Computed values

Within rev-vdW-DF2, Zn₂AgZr₃ (P4/mmm) (biaxial ε∥ = -1.6%, (001) plane) is found to have a computed energy gap of 0.0 eV.
CaB₂Te₄ (Cccm) was studied in HSE06, where its computed energy gap equals 0.7 eV.
Within HSE06, AgSnI3 (P1) is found to have a computed energy gap of 1.8 eV.
Within HSE06, AlPd₂Y (P6₃/mmc) (under 6 GPa) is found to have a computed energy gap of 0.0 eV.
Within HSE06, SnHf₂S₃Se₃ (R3) is found to have a computed energy gap of 1.0 eV.
Cu₂BeSiS₄ (I4̄2m) (biaxial ε∥ = +2%, (100) plane) was studied in HSE03, where its computed energy gap equals 2.5 eV.
Within HSE06, AlN (F-43m) (-1.5% biaxial strain in the (001) plane) is found to have a computed energy gap of 4.6 eV. When unstrained AlN (zinc blende, F-43m) is measured, the band gap is 5.34 eV (indirect).
1T-hafnium diselenide (P3̄m1) (-2.4% [112̄0] uniaxial strain) was studied in HSE06+D3(BJ), where its computed energy gap equals 0.6 eV. As measured, unstrained HfSe2 (P-3m1) has a band gap of 1.1 eV.
Within PBEsol+DMFT, half-Heusler PtTiGe (F4̄3m) is found to have a computed energy gap of 0.8 eV.
Within evGW0@r2SCAN, NbLa₂KO₆ (C2/m) (+3% (010) biaxial strain, out-of-plane dimension fixed) is found to have a computed energy gap of 5.9 eV.
Heusler SnFe₂Ti ([001]–[110] shear strain: +1.8%) was studied in PBEsol+SOC, where its computed energy gap equals 0.0 eV.
Within r2SCAN, Sc4La (I4/m) is found to have a computed energy gap of 0.0 eV.